{"compound": "InLuSe2", "space_group": "#160", "method": "PBEsol", "volume [Å³/atom]": 26.3}
{"compound": "TiAl2", "space_group": "P63/mmc", "method": "BEEF-vdW", "volume [Å³/atom]": 16.0, "experimental value": "TiAl2 (Cmmm): volume 16.09 Å³/atom (diffraction)"}
{"compound": "La2PtRu3", "space_group": "#166", "method": "SevenNet-l3i5 (machine-learned potential)", "volume [Å³/atom]": 19.6}
{"compound": "alpha-iron disilicide", "method": "GAM", "volume [Å³/atom]": 11.7, "experimental value": "volume 12.47 Å³/atom (diffraction)"}
{"compound": "tetragonal molybdenum digermanide", "method": "PBEsol", "volume [Å³/atom]": 14.8, "experimental value": "MoGe2 (Pnma): volume 15.65 Å³/atom (diffraction)"}
{"compound": "BHf3N2", "space_group": "#71", "system": "-1.5% biaxial strain in the (001) plane", "method": "CHGNet 0.3.0 (machine-learned potential)", "volume [Å³/atom]": 12.3}
{"compound": "ditin trisulfide", "space_group": "#12", "method": "HSE06+D3(BJ)", "volume [Å³/atom]": 21.9, "experimental value": "Sn2S3 (Pnma): volume 23.28 Å³/atom (diffraction)"}
{"compound": "GaBP2", "space_group": "P-4m2", "method": "PET-OMAD-S (machine-learned potential)", "volume [Å³/atom]": 15.4}